Calculated properties

Formula & Symmetry & Case & Theory & Remark & Result & experiment \\
\hline
Sr2PtAuAl12 & I4/mmm & - & DFT-r2SCAN & - & K_0 79 GPa & - \\
MnCu4Cd5 & P4/mmm, No. 123 & - & DFT-PBEsol & - & average volume per atom 16 Å³/atom & - \\
Ba2LuRuO6 & Fm-3m & started as R-3 & DFT-HSE06 & not the ground state & maximum site-projected spin moment 2.141 μB; relative total energy (Fm-3m phase taken as zero) 0.00 meV atom⁻¹ & ordered moment 2.43 μB (for Ru, with the magnetic form factor of Zr⁺, at 5 K, by neutron diffraction, on a powder) \\
TiPdGe & Pnma, No. 62 & -1.5% (100) biaxial strain & DFT (LDA) & - & average volume per atom 15 Å³/atom & unstrained TiPdGe (P-62m): volume 15.52 Å³/atom (293 K, diffraction) \\
ReIr8 & I4/mmm, No. 139 & - & PET-OMat-S (machine-learned potential) & - & average volume per atom 15 Å³/atom & - \\
Cd4SSe2Te & P-4m2 & -1% uniaxial strain along [001] & DFT-r2SCAN & - & directionally averaged hole effective mass (harmonic mean) 0.257 m0; strain energy 0.232 meV atom⁻¹; tension-positive uniaxial stress -0.219 GPa & - \\
Sb2InSn & P4/mmm & -3% biaxial strain in the (001) plane & r2SCAN+D3(BJ) & doubtful & strain energy 27.76 meV atom⁻¹ & - \\
ZnSnSeTe & Amm2 & - & rVV10 & - & wavenumber of the lowest-lying optical phonon at the Brillouin zone centre (negative if imaginary) -89.95 cm-1 & - \\
NbNiSi & Imma & - & SevenNet-0 (machine-learned potential) & - & K_0 206 GPa & - \\
nitrogen (N) & P6_3/mmc, No. 194 & 0.5 GPa & DD-PBE0 & - & photon energy at which the absorption coefficient reaches 10 μm⁻¹ 14.63 eV; optical reflectance for 589 nm light 1.710 %; 589 nm refractive index 1.301; k at 589 nm 0.000; 193 nm refractive index 1.328; k at 193 nm 0.000 & N2 (solid) at ambient pressure: refractive index 1.22 (4 K) \\
Ge2BiSbTe5 & P1, No. 1 & - & HSEsol & - & calculated E_g^dir 0.443 eV & - \\
C2H7N3O2 & P-1, No. 2 & 2 GPa & rVV10 & doubtful & directionally averaged hole effective mass (harmonic mean) 3.043 m0 & - \\
Sn2Cd6Se6TeS & Imm2 & on the lattice of Sn2Ge6Se6TeS & DFT-r2SCAN & - & ⟨d_NN⟩ 2.822 Å; average of the 6 shortest interatomic distances from the Cd site 2.886 Å & - \\
Cr4RuIr4 & Imm2, No. 44 & - & DFT-HSE06 & - & calculated band gap E_g 0.0 eV & - \\
ordered HgS0.25Se0.5Te0.25 & R3m, No. 160 & -1.5% (10-10) biaxial strain & DFT-r2SCAN & - & length of lattice vector a 4.443 Å; c-axis length 42.54 Å; mass density 7.801 g/cc; ⟨d_NN⟩ 2.647 Å; maximum distance from Te to its first-shell neighbors 2.819 Å; strain perpendicular to the (10-10) plane 1.754 % & - \\
ordered In0.6Al0.4Sb0.6As0.4 & Cm, No. 8 & - & r2SCAN-L & - & calculated band gap E_g 0.4 eV & - \\
Hf4CrCN4 & I4mm, No. 107 & - & SevenNet-l3i5 (machine-learned potential) & - & ΔH_f -1.4 eV atom⁻¹ & - \\
BaMg2Au2 & I4/mmm, No. 139 & uniaxial [001] strain of +0.75% & DFT-r2SCAN & - & average volume per atom 25 Å³/atom & - \\
Sn3PbTe4 & Pm-3m, No. 221 & - & MS1 & - & average volume per atom 32 Å³/atom & - \\
AgHBr2 & I4/mcm, No. 140 & - & WC & - & ΔH_f -0.4 eV atom⁻¹ & - \\
FeO & P63/mmc & spins 120° spiral & DFT-PBEsol & - & magnetization M 0.0 μ_B/atom & - \\
calcium carbide (CaC2) & I4/mmm, No. 139 & -2.4% (110) biaxial strain & DFT-PBEsol & - & static dielectric constant κ 10 & - \\
Sr2SnRuO6 & C2/m, No. 12 & - & DFT-PBEsol & - & magnetization M 0.2 μ_B/atom & - \\
Cu2MnZrS4 & Fmm2, No. 42 & - & DFT-PBEsol & - & magnetization M 0.0 μ_B/atom & - \\